[DFT-LDA] GePdRhZn in P4mm: V/N = 13.6 Å3/atom
[r²SCAN] ordered AgBr0.75I0.25 in I-42m: V/N = 31.7 Å3/atom
[GGA-PBEsol] Zr5Cr in P4/mmm: V/N = 20.2 Å3/atom
[SCAN+rVV10] V3S2 in I4/mmm: V/N = 14.5 Å3/atom
[PET-MAD-S 1.6+D3(BJ) (machine-learned potential)] CdSe2Te3Zn4 in R3m: V/N = 26.9 Å3/atom
[rMS-RPBEl] F6GaNb in P312, ε_biax = +0.8% in the (0001) plane: V/N = 21.4 Å3/atom
[r2SCAN+rVV10] Mg3STe2 in Imm2: V/N = 29.3 Å3/atom
[DFT-LDA] InGa3NP2As in Pmm2, +3% biaxial strain in the (001) plane: V/N = 19.5 Å3/atom
[HSE] Mg2Ru2Y in I4/mmm: V/N = 20.2 Å3/atom
[GGA-PBEsol] B4VZr2 in Immm, ε_biax = -2.4% in the (001) plane: V/N = 10.5 Å3/atom
[HSE] CrInRu2 in R-3m (remark: not the ground state; doubtful): V/N = 15.1 Å3/atom
[GGA-PBEsol] CPV2 MAX phase in P63/mmc: V/N = 10.8 Å3/atom
[TM] Ba3O5Si in P-43m: V/N = 18.2 Å3/atom; vs experiment: Ba3O5Si (I4/mcm): volume = 16.62 Å³/atom (diffraction)
[SevenNet-l3i5 (machine-learned potential)] O6PbRu2 in P-31m: V/N = 14.0 Å3/atom
[SCAN+rVV10] F4Fr2Zn in I4/mmm: V/N = 19.2 Å3/atom
[DFT-LDA] LiTaIrAl in F-43m: V/N = 13.9 Å3/atom